Simulation summary

1. WMoS3Se (Pm): rev-vdW-DF2 calculated widest DOS gap near the Fermi level EF 0.776 eV, calculated E_gap (HOMO-LUMO) 0.776 eV
2. BaS2 (C2/c): RPBE calculated widest DOS gap near the Fermi level EF 1.738 eV, calculated E_gap (HOMO-LUMO) 1.738 eV [experiment: BaS2 (C2/c): band gap = 2.72 eV (nanostructure, diffuse reflectance)]
3. ordered Ge0.8Si0.2 (R-3m), P incorporated on the Si sublattice (P(Si)), 1-in-14 replacement: GFN1-xTB (tight binding) calculated widest DOS gap near the Fermi level EF 0.269 eV, calculated E_gap (HOMO-LUMO) 0.000 eV [experiment: undoped Ge0.8Si0.2 (alloy, Fd-3m): band gap = 0.86 eV (single crystal)]
4. MgS (P6_3mc), Ag incorporated on the Mg sublattice (Ag(Mg)) (site 1 of 2), 1-in-16 replacement: B3LYP calculated widest DOS gap near the Fermi level EF 3.378 eV, calculated E_gap (HOMO-LUMO) 0.000 eV, total spin moment per cell 1 Bohr magnetons, largest local magnetic moment (spin contribution) 0.191 Bohr magnetons
5. monoclinic HfO2: r2SCAN+rVV10 calculated widest DOS gap near the Fermi level EF 4.571 eV, calculated E_gap (HOMO-LUMO) 4.571 eV [experiment: band gap = 5.7 eV (monoclinic)]
6. GaSe, two-dimensional structure: HSE06@PBE calculated widest DOS gap near the Fermi level EF 2.583 eV, calculated E_gap (HOMO-LUMO) 2.583 eV
7. InGaZnO4 (R3m), F incorporated on the O sublattice (F(O)) (next to 1 Ga and 3 Zn), 6.25% F-doped: DFT-PBE calculated widest DOS gap near the Fermi level EF 1.033 eV, calculated E_gap (HOMO-LUMO) 0.000 eV [experiment: undoped InGaZnO4 (R-3m): band gap = 3.27 eV (powder, optical gap)]
8. MgPb3I8 (P2/m), neutral H interstitial, 24-atom cell: rSCAN calculated widest DOS gap near the Fermi level EF 1.281 eV, calculated E_gap (HOMO-LUMO) 1.194 eV
9. Mo4S3Se4Te (Pm), neutral antisite Te on the Se sublattice (Te(Se)) (site 1 of 4), 24-atom simulation cell: PBE+D3(BJ) calculated widest DOS gap near the Fermi level EF 0.468 eV, calculated E_gap (HOMO-LUMO) 0.468 eV
10. GeHf2O6 (C222), N incorporated on the O sublattice (N(O)) (next to 2 Hf), 16.7% N-doped: PBE0 (remark: doubtful) calculated widest DOS gap near the Fermi level EF 2.758 eV
11. La3ScO6 (R3), Zr substituting for La (site 3 of 3), 1 in 9: DFT-PBEsol calculated widest DOS gap near the Fermi level EF 3.390 eV, calculated E_gap (HOMO-LUMO) 0.018 eV
12. h-ScN: DFT (LDA) calculated widest DOS gap near the Fermi level EF 0.281 eV, calculated E_gap (HOMO-LUMO) 0.281 eV [experiment: ScN (Fm-3m): band gap = 0.9 eV]
13. Li4PH (C2/c), neutral Li vacancy (V(Li)), 24-atom simulation cell: DFT-HSE06 calculated widest DOS gap near the Fermi level EF 0.705 eV, calculated E_gap (HOMO-LUMO) 0.000 eV
14. W2Mo2S5Se3 (P3m1): r2SCAN+rVV10 calculated widest DOS gap near the Fermi level EF 0.482 eV, calculated E_gap (HOMO-LUMO) 0.482 eV
15. Mn2NiO3 (P-3m1), neutral O interstitial, 48-atom cell: DFT-HSE06 calculated widest DOS gap near the Fermi level EF 2.012 eV, calculated E_gap (HOMO-LUMO) 2.012 eV, total spin moment per cell 2 Bohr magnetons, largest local magnetic moment (spin contribution) 4.157 Bohr magnetons
16. K2PtBr4 (P4/mmm), at a (001) biaxial strain of +2.4%, indices referred to the ordered structure's axes: DFT-PBEsol calculated widest DOS gap near the Fermi level EF 1.369 eV, calculated E_gap (HOMO-LUMO) 1.369 eV